Calculated properties

Al2GaAs3 in P1 / HSEsol / calculated E_gap: 1.76 eV
Sr4Ca4SnGe3 in Pm / PET-OMat-S (machine-learned potential) / ΔH_f: -0.62 eV per atom
CdZn2Te3 in P3m1, neutral fluorine interstitial (F_i), 24-atom supercell, referenced to the pure elements / DFT-LDA (remark: doubtful: it includes the strain energy of another functional's geometry) / defect formation energy: -2.18 eV
ordered Ge0.9Si0.1 in R3m, neutral missing germanium atom (v_Ge) (site 2 of 9), supercell size: 30 atoms / GGA-PBEsol / avg. 1NN radial relaxation around the defect (+ outward, − inward): -0.413 Å / max. displacement of host atoms: 0.448 Å
Al2CO in P-6m2 / GGA-PBEsol / lattice constant a: 3.454 Å / c lattice constant: 4.071 Å / density ρ: 3.237 g/cm^3 / mean nearest-neighbour distance: 1.994 Å / minimum nearest-neighbour distance: 1.994 Å [observed: Al2CO (wurtzite type, P63mc): density = 3.09 g/cm³ (X-ray density, x-ray diffraction)]
Ge4H, sheet / optB88-vdW / ionization energy: 4.59 eV
HfZrWN3(010) surface in Imm2, 8.9 Å thick layer / GGA-PBE / mean nearest-neighbour distance: 2.184 Å / extent of the slab's atomic coordinates along the surface normal: 7.198 Å / minimum nearest-neighbour distance: 2.108 Å
B2 PdCu in Pm-3m, (110) surface, 6.4 Å film / WC (remark: doubtful) / density of states within about 0.2 eV of the Fermi energy: 0.845 states/eV per atom
Ti2ReRu(110) surface in Fm-3m, 8.8 Å thick layer / GGA-PBE / surface energy σ: 2.67 J/m^2
InAuNiSn(11-20) surface in P3m1, 6.2 Å thick layer / r²SCAN (remark: doubtful: the k-mesh, or the interpolation on it, may be too coarse) / density of states within about 0.2 eV of the Fermi energy: 0.483 states/eV per atom
SrSi2 in P-3m1 / vdW-DF-cx (remark: doubtful: it includes the strain energy of another functional's geometry) / ΔH_f: -0.49 eV per atom [observed: SrSi2 (I41/amd): formation enthalpy = -120.9 kJ/mol (298 K, Knudsen effusion mass spectrometry and weight loss)]
ZrSSe in R3m, freestanding sheet, N = 2 layers / r2SCAN+rVV10 (remark: doubtful) / E_vac − E_CBM: 5.64 eV